1. Li2TlPO4 in I-42m: r²SCAN+D4 (remark: without LO-TO splitting) highest optical phonon frequency at Γ 988 cm-1
2. D022 TaAl3, -1% (001) biaxial strain: r²SCAN (remark: without LO-TO splitting) highest optical phonon frequency at Γ 383 cm-1
3. Ta2CoAl3 in R-3m: HSE (remark: without LO-TO splitting) highest optical phonon frequency at Γ 549 cm-1
4. RbHg2InSe4 in I222, with the lattice vectors of CsHg2InSe4: r²SCAN (remark: without LO-TO splitting) highest optical phonon frequency at Γ 242 cm-1
5. W2N in P63/mmc, +4.5% (10-10) biaxial strain, out-of-plane dimension fixed: PET-MAD-S 1.6 (machine-learned potential) (remark: without LO-TO splitting) highest optical phonon frequency at Γ 471 cm-1
6. ordered CuAlSe0.5S1.5 in C2, -1% axial strain in the [010] direction: HSE (remark: without LO-TO splitting) highest optical phonon frequency at Γ 440 cm-1
7. Ga2Se2Te in I41md, -0.5% axial strain in the [001] direction: GGA-PBEsol (remark: without LO-TO splitting) highest optical phonon frequency at Γ 283 cm-1
8. LaPtBiO6 in P312: HSE (remark: without LO-TO splitting) highest optical phonon frequency at Γ 667 cm-1
9. rock-salt CdS in Fm-3m, +3% uniaxial strain along [001]: HSE (remark: without LO-TO splitting) highest optical phonon frequency at Γ 146 cm-1 [observed: CdS (F-43m): highest zone-centre phonon = 246 cm⁻¹ (film, 4.1 nm, 100 K, in situ resonant Raman)]
10. Pt3Ag2Cu in P-3m1: EAM (force field) (remark: without LO-TO splitting) highest optical phonon frequency at Γ 234 cm-1
11. OsSi4P4 in P1, +1.5% axial strain in the [010] direction: GGA-PBEsol (remark: without LO-TO splitting) highest optical phonon frequency at Γ 513 cm-1
12. tetragonal KN3: GGA-PBEsol (remark: without LO-TO splitting) highest optical phonon frequency at Γ 2099 cm-1 [observed: highest zone-centre phonon = 2002 cm⁻¹ (infrared)]
13. ordered ScTa0.5Nb0.5Ge in P-4m2: r²SCAN (remark: without LO-TO splitting) highest optical phonon frequency at Γ 250 cm-1
14. YLu2F3Br6 in C2/m: r²SCAN+D3(BJ) (remark: without LO-TO splitting) highest optical phonon frequency at Γ 522 cm-1
15. In3Al2GaSb6 in P31m, +1.5% (0001) biaxial strain, out-of-plane dimension fixed: r²SCAN (remark: without LO-TO splitting) highest optical phonon frequency at Γ 295 cm-1
16. β-Bi2Ti4O11, -0.5% axial strain in the [010] direction: HSE (remark: without LO-TO splitting) highest optical phonon frequency at Γ 918 cm-1
17. ZrTaSe2Te2 in P3m1, with the lattice vectors of ZrPtSe2Te2: r²SCAN+rVV10 (remark: without LO-TO splitting) highest optical phonon frequency at Γ 245 cm-1
18. YAgOSe in R-3m: DFT-LDA (remark: without LO-TO splitting) highest optical phonon frequency at Γ 487 cm-1
19. ScZrN in P-6m2: GGA-PBEsol (remark: without LO-TO splitting) highest optical phonon frequency at Γ 554 cm-1
20. orthorhombic CuGeO3, -1.5% uniaxial deformation along [010], cell otherwise fixed: rVV10 (remark: not the ground state; without LO-TO splitting) highest optical phonon frequency at Γ 787 cm-1 [observed: unstrained CuGeO3 (orthorhombic, non-dimerized, Pmma): highest zone-centre phonon = 890.9 cm⁻¹ (single crystal, inelastic neutron scattering)]
21. wolframite-type MgMoO4 in P2/c: rVV10 (remark: without LO-TO splitting) highest optical phonon frequency at Γ 859 cm-1
22. ordered AgInSe0.5S1.5 in C2, +1.5% (001) biaxial strain, out-of-plane dimension fixed: GGA-PBEsol (remark: without LO-TO splitting) highest optical phonon frequency at Γ 294 cm-1
23. RbICl2 in R-3m: HSE03 (remark: without LO-TO splitting) highest optical phonon frequency at Γ 268 cm-1
24. MoRu4Co in R3: HSE (remark: without LO-TO splitting) highest optical phonon frequency at Γ 238 cm-1
25. Ag2TlGaSSe3 in P1: r²SCAN (remark: without LO-TO splitting) highest optical phonon frequency at Γ 320 cm-1
26. Al4NAs3 in Amm2, +3% biaxial strain in the (010) plane: HSEsol (remark: without LO-TO splitting) highest optical phonon frequency at Γ 570 cm-1
27. Zr3GeO8 in Pmmm: SevenNet-0 (machine-learned potential) (remark: without LO-TO splitting) highest optical phonon frequency at Γ 798 cm-1
28. Bi4SOSe2Cl4 in Cm, +3% uniaxial strain along [001]: r²SCAN+D3(BJ) (remark: without LO-TO splitting) highest optical phonon frequency at Γ 479 cm-1
29. Y2WN4 in Fddd: GGA-PBEsol (remark: without LO-TO splitting) highest optical phonon frequency at Γ 923 cm-1
30. LiBa4CuC2O10 in I-42m, +1.5% axial strain in the [100] direction: PET-OMAD-S+D3(BJ) (machine-learned potential) (remark: without LO-TO splitting) highest optical phonon frequency at Γ 1429 cm-1
31. TaCo2Ga in Fm-3m: HSE (remark: without LO-TO splitting) highest optical phonon frequency at Γ 237 cm-1
32. CaMgScIn in F-43m: DFT-LDA (remark: without LO-TO splitting) highest optical phonon frequency at Γ 235 cm-1